Within PBEsol, a CaAu₂AgAl₂(101̄0) slab (space group P3̄m1) (thickness t = 7.7 Å) is found to have a γ_surf of 1.35 J m-2.
The (110) surface of monoclinic HfO2 (space group P21/c) (10.8 Å film) was studied in HSE12, where its theoretical lowest direct band-gap energy E_dir equals 5.704 eV. Experiment gives bulk HfO2 (monoclinic, P21/c) a smallest direct gap of 5.61 eV (powder, 300 K, diffuse reflectance).